Calculated properties

CrSi (P2_13, #198) by PBE+D3 => energy of formation -0.39 eV per atom [measured: formation enthalpy = -12.7 kcal/mol, or -0.275 eV/atom (298 K)]
anglesite (PbSO4) (Pnma) by revPBE+D3 (remark: D3 may have made this false; of the electrons alone, at long wavelengths) => refractive index 1.92, birefringence 0.0198 [measured: refractive index = 1.88 (anglesite, at 589 nm, birefringent), size of the birefringence = 0.017 (anglesite, single crystal, at 589 nm, natural gem crystal)]
BaMn2P2 (I4/mmm, #139) by optB86b-vdW => isotropic shear modulus 50.5 GPa, isotropic Young's modulus 128 GPa, isotropic Poisson's ratio 0.269, elastic constant C11 151 GPa, elastic constant C12 75.2 GPa, elastic constant C13 66.5 GPa
Sr(NO3)2 (Pa-3, #205) by revPBE => volume 14.9 Å³ per atom [measured: volume = 13.09 Å³/atom (diffraction)]
NbSe3 (P21/m) by revPBE+D3 => isotropic shear modulus 37.3 GPa, isotropic Young's modulus 93.6 GPa, isotropic Poisson's ratio 0.254, elastic constant C11 92.4 GPa, elastic constant C12 28.7 GPa, elastic constant C13 41.1 GPa [measured: Young's modulus = 250 GPa (298 K, along chain axis, vibrating reed)]
BaSn5 (P6/mmm, #191) by r2SCAN+D4 => energy of formation -0.30 eV per atom
Eu3In2P4 (Pnnm, #58) by B3LYP => net moment 2.33 μB per atom
Mn3Al2Si3O12 (Ia-3d) by PBE+U => isotropic shear modulus 83.5 GPa, isotropic Young's modulus 213 GPa, isotropic Poisson's ratio 0.275, elastic constant C11 272 GPa, elastic constant C12 101 GPa, elastic constant C13 101 GPa [measured: shear modulus = 96.3 GPa (Brillouin scattering), Poisson's ratio = 0.274 (garnet, single crystal, 298 K, Hill average of single-crystal constants, resonance), C11 = 309.5 GPa (spessartite, garnet, single crystal, 298 K, 95 mol% spessartite), C12 = 113.5 GPa (spessartite, garnet, single crystal, 298 K, 95 mol% spessartite)]
cubic CsPbCl3 by rev-vdW-DF2 => energy of formation -1.67 eV per atom
Ti2SnC MAX phase (P6_3/mmc, #194) by SCAN => bulk modulus 150 GPa [measured: bulk modulus = 152 GPa (211 MAX phase, hexagonal, powder, 300 K, high-pressure synchrotron XRD in DAC)]
alpha-ThC2 by r2SCAN, corrected for spin-orbit coupling => energy of formation -0.39 eV per atom [measured: formation enthalpy = -117.2 kJ/mol (monoclinic, 298 K)]
D03 Fe3Ga (Fm-3m) by HSEsol => net moment 2.19 μB per atom